DFT results

* WMo [Cmmm], -2% biaxial strain in the (010) plane: PET-OMat-S (machine-learned potential) atomic volume 15.6 Å³/atom
* PdRuMn6 [#187]: MACE-MPA-0 (machine-learned potential) atomic volume 12.7 Å³/atom
* Co3AsO4F3 [#146]: PBE+U atomic volume 16.5 Å³/atom
* Al3Tl3P3SbAs2 [#157], at 2 GPa: DFT (PBEsol) atomic volume 25.0 Å³/atom
* sodium yttrium sulfide (NaYS2) [#166]: DFT (PBE) atomic volume 22.9 Å³/atom [measured: volume = 22.49 Å³/atom (302 K, diffraction)]
* Hf2Si [I4/mcm]: PET-OMat-S (machine-learned potential) atomic volume 18.7 Å³/atom
* fcc copper: SevenNet-0 (machine-learned potential) atomic volume 11.8 Å³/atom [measured: volume = 11.81 Å³/atom (diffraction)]
* ordered In0.5Al0.5As0.5Sb0.5 [#160], -0.5% uniaxial strain along [0001]: DFT (PBE) atomic volume 29.8 Å³/atom
* tetragonal Ruddlesden-Popper Sr3Hf2O7 [I4/mmm], at 3 GPa: PET-OMat-S (machine-learned potential) atomic volume 14.6 Å³/atom
* La2NCl3 [#72], -0.5% biaxial strain in the (001) plane: DFT (PBEsol) atomic volume 23.4 Å³/atom
* B2 PdAl [Pm-3m], +0.5% biaxial strain in the (110) plane: DFT (PBE) atomic volume 14.6 Å³/atom
* AlGa4InP6 [#146]: r2SCAN+D3(BJ) atomic volume 20.9 Å³/atom
* WCrN2 [#164]: DFT (PBE) (remark: doubtful) atomic volume 9.2 Å³/atom
* Zn2PBr [#160], -1% biaxial strain in the (0001) plane: DFT-LDA atomic volume 21.6 Å³/atom
* PtSnSe4 [#10]: PBE+D3(BJ) atomic volume 22.4 Å³/atom
* InZr [#221]: DFT (PBEsol) atomic volume 21.5 Å³/atom
* Ga5BP6 [Cm]: GFN1-xTB (tight binding) atomic volume 20.6 Å³/atom
* ReMoW2Te8 [#6]: PBE+D3(BJ) atomic volume 24.6 Å³/atom
* Zn3Pb3SSe5 [#156]: DFT (PBEsol) atomic volume 28.1 Å³/atom
* TiTaSi4 [F222], +2% biaxial strain in the (010) plane: DFT (PBEsol) atomic volume 14.6 Å³/atom
* TiNbO4 [I-4m2], -1.6% uniaxial strain along [110]: DFT (r2SCAN) atomic volume 12.4 Å³/atom
* ordered Sn0.5Si0.5O2 [#3], -0.8% biaxial strain in the (100) plane: PBE+D3(BJ) atomic volume 13.6 Å³/atom
* Mn3Fe3Ga2 [C2/m], +1.6% biaxial strain in the (010) plane: PET-OMat-S (machine-learned potential) atomic volume 12.3 Å³/atom
* L12 Ir3Ta, +0.75% biaxial strain in the (001) plane: CHGNet 0.3.0 (machine-learned potential) atomic volume 15.2 Å³/atom [measured: unstrained Ir3Ta (Pm-3m): volume = 14.70 Å³/atom (diffraction)]
* InLiCl4 [#166], at 2 GPa: PET-OMAD-S (machine-learned potential) atomic volume 21.2 Å³/atom
* SnZnCu2SSe3 [#8], +3% biaxial strain in the (001) plane: PET-OMat-S (machine-learned potential) atomic volume 23.4 Å³/atom
* MgKSb [#129]: PET-OMat-S (machine-learned potential) atomic volume 32.6 Å³/atom [measured: volume = 31.65 Å³/atom (diffraction)]
* K3NaTe2O6 [P-3]: MACE-MPA-0 (machine-learned potential) atomic volume 19.2 Å³/atom
* InB3P2Sb2 [#6]: DFT (PBE) atomic volume 18.1 Å³/atom
* Al8P5As3 [Pm]: DFT (PBE) atomic volume 21.8 Å³/atom
* Al3AsSb2 [#44]: DFT (PBEsol) atomic volume 27.0 Å³/atom
* HfSnSr2O6 [#123], at 8 GPa: DFT (r2SCAN) atomic volume 13.1 Å³/atom